Hf3TiB4 [Cmmm], on the lattice of Hf3TiC4
functional: PBEsol
average nearest-neighbor distance: 2.233 Å
mean distance d_avg of the 6 nearest atoms from the B site: 2.271 Å

Pb4S3Se [Cmmm]
functional: PBE
cell parameter a: 8.574 Å
lattice parameter b: 12.12 Å
lattice parameter c: 4.286 Å
mass per unit volume: 7.483 g/cm³
average nearest-neighbor distance: 3.012 Å
min. Se–1NN distance: 3.067 Å

Ca2AlTaO6 [I4/m]
functional: LDA
mass per unit volume: 5.917 g/cm³
average nearest-neighbor distance: 1.991 Å
cell parameter a: 5.303 Å
lattice parameter c: 7.667 Å
mean distance d_avg of the 6 nearest atoms from the Al site: 1.880 Å

ZrAs [Fm-3m]
functional: PBEsol
volume per atom: 20 Å³ per atom
measured: ZrAs (P63/mmc): volume 20.16 Å³/atom (diffraction)

tetragonal ceria [P42/mnm]
functional: PBEsol
volume per atom: 15 Å³ per atom
measured: CeO2 (Fm-3m): volume 13.19 Å³/atom (295 K, diffraction)

monoclinic Ge2COS [Cc], (001) plane strained biaxially by +1.5%
functional: PBEsol
harmonic mean of the directional hole effective masses: 1.589 mₑ

tetragonal TaSbS5 [I4mm]
functional: MS2
remark: doubtful: it includes the strain energy of another functional's geometry
formation enthalpy: -0.1 eV per atom

rhombohedral LaCuNCl [R3m], 1.5 GPa
functional: HSEsol
theoretical direct band gap: 3.398 eV

tetragonal NaInTe2 [I4/mcm]
functional: PBEsol
volume per atom: 30 Å³ per atom
measured: volume 31.53 Å³/atom (diffraction)

La2TiFeO6 [P4/mmm]
functional: PBEsol
density of states within about 0.2 eV of the Fermi energy: 0.400 states/eV per atom
spin polarisation of the electronic states near the Fermi level: -59.64 %
maximum spin magnetic moment on a single atom: 1.498 Bohr magnetons

monoclinic PbSnSTe [C2/m], -1% strain applied along the [010] axis
functional: PBE
strain energy per atom: 0.496 meV per atom
tension-positive uniaxial stress: -0.523 GPa

SnSb2S2Te2 [R3m]
functional: rev-vdW-DF2
volume per atom: 28 Å³ per atom

NaAsSeTe [P3m1]
functional: AM05
effective mass of electrons: 0.26 mₑ

rock-salt calcium selenide
functional: PBE+D3
mean electronic dielectric constant ε_∞: 5.691
n_∞ (orientational average): 2.386
optical anisotropy Δn (n_e − n_o): 0.000
measured: electronic permittivity 5.1 (rock-salt), refractive index 2.274 (B1, at 589 nm)

Ta5Pt3Si8 [Pm]
functional: r²SCAN
volume per atom: 15 Å³ per atom

triclinic MnReS4 [P-1], -1.5% strain applied along the [001] axis
functional: PBE+D3(BJ)
longest S–X distance (X = first-shell neighbor): 2.467 Å
strain averaged over the two transverse directions: 0.353 %

trigonal magnesium silicon phosphide [P3m1], lattice fixed to that of MgSiAs2
functional: PET-OMat-S (machine-learned potential)
remark: without LO-TO splitting
top zone-centre optical mode: 465 cm-1

trigonal GaAlAsSb [P3m1], (0001) plane strained biaxially by +2%
functional: HSE06
theoretical energy band gap: 0.9 eV

hexagonal BiNbTe4 [P-6m2]
functional: PBEsol
density of states within about 0.2 eV of the Fermi energy: 0.858 states/eV per atom

fluorite-type barium chloride
functional: GW (G0W0@LDA)
theoretical energy band gap: 7.8 eV

hexagonal LaCu2 [P6/mmm], (11-20) plane strained biaxially by -1%
functional: PBEsol
density of states within about 0.2 eV of the Fermi energy: 0.610 states/eV per atom
average v_F: 5.363 10⁵ m/s
strain energy per atom: 1.178 meV per atom
mean in-plane stress (negative in compression): -0.932 GPa

rhombohedral InAlO3 [R3m], lattice fixed to that of GaAlO3
functional: PBE+D3(BJ)
remark: doubtful
mean electronic dielectric constant ε_∞: 5.996
n_∞ (orientational average): 2.449

WC-type NbN [P-6m2]
functional: PBE
density of states within about 0.2 eV of the Fermi energy: 0.113 states/eV per atom
Voigt–Reuss–Hill shear modulus: 213.9 GPa
Young's modulus (Voigt–Reuss–Hill average): 523.1 GPa
c11: 567.6 GPa
c12: 205.4 GPa
c13: 132.3 GPa
measured: NbN (hexagonal epsilon, P63/mmc): Young's modulus 510 GPa (ceramic, 300 K, ultrasonic measurements); NbN (hexagonal epsilon-NbN, P63/mmc): shear modulus 200.5 GPa (ceramic, 300 K, ultrasonic interferometry)

monoclinic ordered Hf0.5Ti0.5N [C2/m]
functional: r²SCAN+rVV10
remark: doubtful: it includes the strain energy of another functional's geometry
formation enthalpy: -2.0 eV per atom

hexagonal Ir2GaBi [P-6m2]
functional: r²SCAN
density of states within about 0.2 eV of the Fermi energy: 0.423 states/eV per atom
average v_F: 6.500 10⁵ m/s

orthorhombic KNaNiF4 [Fmm2], (110) plane strained biaxially by +2%, remaining dimensions unchanged
functional: PBE
net magnetization: 0.0 μ_B/atom

tetragonal Ni3Al2 [P4/mmm], (001) plane strained biaxially by +2.25%
functional: r²SCAN
remark: doubtful
maximum spin magnetic moment on a single atom: 0.503 Bohr magnetons

monoclinic CaCu3V4O12 [C2/m]
functional: PBE+U
maximum spin magnetic moment on a single atom: 1.030 Bohr magnetons

orthorhombic TiPdSi2 [Pmc21], (100) plane strained biaxially by +0.5%
functional: PBEsol
longest Pd–X distance (X = first-shell neighbor): 2.800 Å
ε_⊥ (normal to the (100) plane): -0.620 %

orthorhombic ScNbSn2F6 [Amm2]
functional: HSE06
theoretical energy band gap: 0.0 eV

tetragonal Mn2AuZn [P4/mmm], -2.25% [001] uniaxial strain, lateral dimensions fixed
functional: PBE
net magnetization: 0.0 μ_B/atom

hexagonal Cu2V3S6Te [P-62m]
functional: WC
density of states within about 0.4 eV of the Fermi energy: 0.473 states/eV per atom